Computed values

Hg3Se2Br2 in C2/m, #12, lattice parameters and atomic positions from r2SCAN+rVV10 / PBE0 / calculated energy band gap 3.0 eV [expt.: band gap 2.22 eV (direct)]
Na2Be4(B2O5)(BO3)2 in P1, #1 / DFT (PBE) / calculated energy band gap 5.0 eV
half-Heusler YNiSb, with r2SCAN cell and atomic positions / r²SCANh / calculated energy band gap 0.7 eV
KTP-type thallium titanyl phosphate / HSE06 hybrid DFT / calculated energy band gap 4.1 eV
calcium iridate (CaIrO3) in Cmcm, #63 / revPBE+D3 / calculated energy band gap 0.0 eV [expt.: band gap 0.34 eV (post-perovskite, resistivity)]
NaBrO3 in P213 / PBE0 / calculated energy band gap 7.3 eV [expt.: optical gap 4.85 eV (single crystal, fundamental absorption, indirect transitions, optical absorption)]
chromium trichloride (CrCl3) in C2/m, #12, using the Hubbard-U-corrected r2SCAN-rVV10 structure / G0W0@r²SCAN / calculated energy band gap 4.1 eV [expt.: optical gap 3.1 eV (monoclinic layered, optical transmission)]
hexagonal indium(III) nitride / HSEsol / calculated energy band gap 0.7 eV [expt.: band gap 0.7 eV (photoluminescence)]
Ba2V2Te2O11 in P2_1/m, #11, with r2SCAN cell and atomic positions / CAM-B3LYP / calculated energy band gap 7.7 eV
RbSn2Br5 in I4/mcm, #140 / DFT-LDA / calculated energy band gap 2.1 eV [expt.: optical gap 3.2 eV (powder, optical spectroscopy)]
molybdenum pentafluoride (MoF5) in C2/m, #12 / r²SCAN0 / calculated energy band gap 3.7 eV
tantalum nickel sulfide (Ta2NiS5) in Cmcm, #63 / optB86b-vdW / calculated energy band gap 0.0 eV [expt.: band gap 0.3 eV (single crystal, 15 K, electronic Raman scattering)]
orpiment (diarsenic trisulfide) in P2_1/c, #14, lattice parameters and atomic positions from r2SCAN+rVV10 / G0W0@PBE / calculated energy band gap 2.8 eV [expt.: band gap 2.5 eV (monoclinic)]
Cs2SnP2Se6 in P2_1/c, #14 / B3LYP (remark: it relaxed far from the starting structure) / calculated energy band gap 3.2 eV [expt.: band gap 2.06 eV (monoclinic)]
CsTbCdSe3 in Cmcm, #63, lattice parameters and atomic positions from r2SCAN+rVV10 / B3LYP (remark: 4f levels left out) / calculated energy band gap 3.4 eV [expt.: band gap 2.67 eV (single crystal, (010) face)]
rhombohedral CsGeBr3 in R3m, on the r2SCAN+rVV10 structure / PBE0 / calculated energy band gap 2.1 eV
AsSeI in P2_1/c, #14, lattice parameters and atomic positions from r2SCAN+rVV10 / GLLB-SC / calculated energy band gap 2.3 eV
potassium metaborate (KBO2) in R-3c, #167 / PBE+D3 / calculated energy band gap 4.3 eV
CdSiP2 in I-42d, on the r2SCAN structure / G0W0@r²SCAN / calculated energy band gap 2.2 eV [expt.: band gap 2.2 eV (chalcopyrite, 0 K)]
zircon-type ZrSiO4 / r²SCAN0 / calculated energy band gap 7.7 eV [expt.: band gap 7.1 eV (estimate from synchrotron-excited luminescence spectra)]
RbPb2Cl5 in P2_1/c, #14, lattice parameters and atomic positions from r2SCAN+rVV10 / G0W0@HSE06 / calculated energy band gap 5.8 eV [expt.: band gap 4.83 eV (monoclinic)]
olivine-type Tm2ZnS4, with r2SCAN cell and atomic positions / HLE17 (remark: 4f levels left out) / calculated energy band gap 3.0 eV [expt.: band gap 3.6 eV (olivine type)]
zinc aluminate spinel, with r2SCAN cell and atomic positions / an optimally tuned hybrid with spin-orbit coupling / calculated energy band gap 7.5 eV
CsPbI2Br in Pnma, #62 / r²SCAN-L / calculated energy band gap 2.2 eV
Li2In2SiSe6 in Cc, on the r2SCAN+rVV10 structure / r²SCAN0 / calculated energy band gap 3.4 eV [expt.: band gap 2.54 eV (powder)]
CaZn2N2 in P-3m1, #164 / optB86b-vdW / calculated energy band gap 0.8 eV [expt.: band gap 1.92 eV (trigonal, isostructural to CaMg2N2, ceramic, 300 K, photoluminescence)]
NaOsO3 in Pnma, #62 / PBE0 / calculated energy band gap 2.5 eV [expt.: band gap 0.1 eV (extrapolated to 0 K, by optical conductivity)]
Tl2SeO4 in Pnma / r2SCAN meta-GGA / calculated energy band gap 3.8 eV
B1 lead(II) selenide, lattice parameters and atomic positions from r2SCAN+rVV10 / r²SCANh / calculated energy band gap 0.9 eV [expt.: band gap 0.27 eV (halite)]
cobalt triantimonide skutterudite, with r2SCAN cell and atomic positions / HSE06 with spin-orbit coupling / calculated energy band gap 0.6 eV [expt.: band gap 0.04 eV (skutterudite, p-type, low-temperature quantum oscillations, Shubnikov-de Haas)]
Li2In2SiS6 in Cc, #9 / MS2 / calculated energy band gap 2.6 eV [expt.: band gap 3.61 eV]
orthorhombic perovskite terbium orthoferrite / revPBE (remark: 4f levels left out) / calculated energy band gap 0.7 eV